DFT (LDA) run on hexagonal Ba4Ta2O9 (P63/m) finished: calculated widest band gap in the vicinity of the Fermi level = 3.949 eV, calculated HOMO-LUMO gap = 3.949 eV
DFT-PBEsol run on tetragonal NbMo4 (I4/m), Ta at the Nb position, 1 out of 5 finished: electronic density of states near the Fermi level (within about 0.4 eV) = 0.543 states/eV per atom
rSCAN run on tetragonal AgSn4Sb5 (I4/mmm) finished: electronic density of states near the Fermi level (within about 0.4 eV) = 0.473 states/eV per atom
HSE06+D3(BJ) run on GeP (R3m), sheet, 2 layers finished: calculated VBM–CBM gap = 1.33 eV; vs expt.: bulk GeP (C2/m): band gap = 0.9 eV
DFT-HSE06 run on orthorhombic WSnS4 (Pmmn), free-standing 2D crystal, 2-layer-thick film finished: vacuum work function = 6.17 eV
DFT-PBEsol run on trigonal NaNiO6I(11-20) (P312), film 9.9 angstroms in thickness finished: ionization potential = 6.72 eV
HISS run on orthorhombic IrAg2Zn8(001) (Immm), film 11.3 angstroms in thickness (remark: doubtful) finished: electronic density of states near the Fermi level (within about 0.2 eV) = 0.261 states/eV per atom
DFT-PBEsol run on MgHf12Al3 (P4/mmm), neutral Hf vacancy (site 2 of 5), 32-atom cell, from the pure elements finished: formation enthalpy = 2.13 eV